compound & space group & system & method & remark & result & expt. \\
\hline
Li2BaTe2 & P-3m1 & - & diffusion Monte Carlo on cohesion (with LDA's fixed nodes, against r²SCAN) & - & cohesive energy correction ΔE_coh from diffusion quantum Monte Carlo 0.09 eV/atom & - \\
Cd2SiTe4 & I-42m & - & the RPA on the volume (on r²SCAN's orbitals) & - & volume in the random-phase approximation 33.87 Å^3/atom & - \\
Y5Ni2As & I4/mcm & - & r2SCAN meta-GGA & - & cell volume per atom 23.0 Å^3/atom & - \\
La2Te2S & Pnma & - & HSE06 hybrid DFT & - & magnetization M 0.00 μB/atom & - \\
Cu2Cr3SbS8 & R-3m & - & r2SCAN meta-GGA & - & cell volume per atom 18.0 Å^3/atom & - \\
zinc-blende gallium(III) antimonide & F-43m & - & r2SCAN meta-GGA & - & D_calc 5.52 g/cm3; E_hull (compound itself excluded from the hull) -235 meV/atom; E_coh per atom 2.93 eV/atom & density = 5.65 g/cm³ (zinc blende), cohesive energy = 2.99 eV per atom (enthalpy of atomisation) \\
ZnCoFe4O8 & R3m & - & r²SCAN+U & - & spin-spiral energy gain over the lowest collinear state 0.0 meV per magnetic atom; spin rotation per unit length along the spiral propagation direction 0 ° per nm; angular deviation δθ from collinearity for the nearest twisted spin pair in the magnetic spiral 0.00 °; fractional lowering of the spin-twist energy by competing exchange 30 % & - \\
SrZn2As2 & P-3m1 & - & AFQMC on the volume (with the RPA's size correction) & - & AFQMC bulk modulus 63.3 GPa; AFQMC atomic volume 22.44 Å^3/atom; ΔV/V (AFQMC − DFT) 0.3 % & - \\
SnSiO4 & I-4 & - & r2SCAN meta-GGA & - & D_calc 3.28 g/cm3; E_hull (compound itself excluded from the hull) 238 meV/atom; E_coh per atom 5.42 eV/atom & - \\
BaSn3S4 & Pm & - & AFQMC on cohesion (against r²SCAN+rVV10) & - & auxiliary-field quantum Monte Carlo correction to the cohesive energy -0.10 eV/atom & - \\
RbCu2I3 & Cmcm & - & the RPA on the volume (on r²SCAN's orbitals) & - & volume in the random-phase approximation 33.17 Å^3/atom & - \\
struvite-(K) (KMgPO4·6H2O) & - & pH: 7 & a Pourbaix diagram (r²SCAN+rVV10, with tabulated energies of ions and oxides) & - & energy above the Pourbaix hull at pH = 7 and E = 1.23 V 0.01 eV/atom; atomic fraction lost to dissolution or gas evolution at pH 7 and 1.23 V (excluding O and H) 44 %; volume ratio of oxygen-containing solid products to the parent phase at pH 7 and 1.23 V 0.4 & - \\
cubic strontium difluoride & Fm-3m & - & r2SCAN meta-GGA & - & relative energy E_rel of the rutile-type polymorph 135 meV/atom & - \\
MnAs2O4 & P42/mbc & - & r²SCAN+U & - & D_calc 4.20 g/cm3; E_hull (compound itself excluded from the hull) 18 meV/atom & - \\
Cd2Si2As3P(11-1) surface & C2 & - & r2SCAN meta-GGA & - & surface energy 0.67 J m-2 & - \\
PtAgBi2 & P-3m1 & - & r²SCAN+rVV10 & - & enthalpy of formation -0.14 eV/atom & - \\
MoRu4Ga3 & I4/mmm & - & r2SCAN meta-GGA & - & cell volume per atom 13.8 Å^3/atom & - \\
pseudobrookite iron(III) titanate & - & - & r²SCAN+U & - & bulk modulus 189 GPa & - \\
BaThN2(0001) surface & P6_3/mmc & - & r2SCAN meta-GGA & perhaps lowered by a distortion & surface energy 0.76 J m-2 & - \\
beta′-Ni2TiAl & - & - & r2SCAN meta-GGA & - & D_calc 6.39 g/cm3; E_hull (compound itself excluded from the hull) -53 meV/atom; E_coh per atom 5.03 eV/atom; DOS at E_F 0.83 per eV per atom & density = 6.38 g/cm³ (DO3) \\
As2TeSe2 & C2/m & - & r²SCAN+rVV10 & - & enthalpy of formation -0.09 eV/atom & - \\
K3MgCo2F9 & P4/mmm & - & r²SCAN+U & - & D_calc 3.62 g/cm3; E_hull (compound itself excluded from the hull) 2 meV/atom & - \\
millerite (nickel monosulfide) & - & - & r2SCAN meta-GGA & - & bulk modulus 74 GPa & bulk modulus = 111 GPa (single crystal, single-crystal X-ray diffraction to 34.7 GPa) \\
PZT 75/25 & I4mm & - & r²SCANh & - & theoretical bandgap energy 3.32 eV & - \\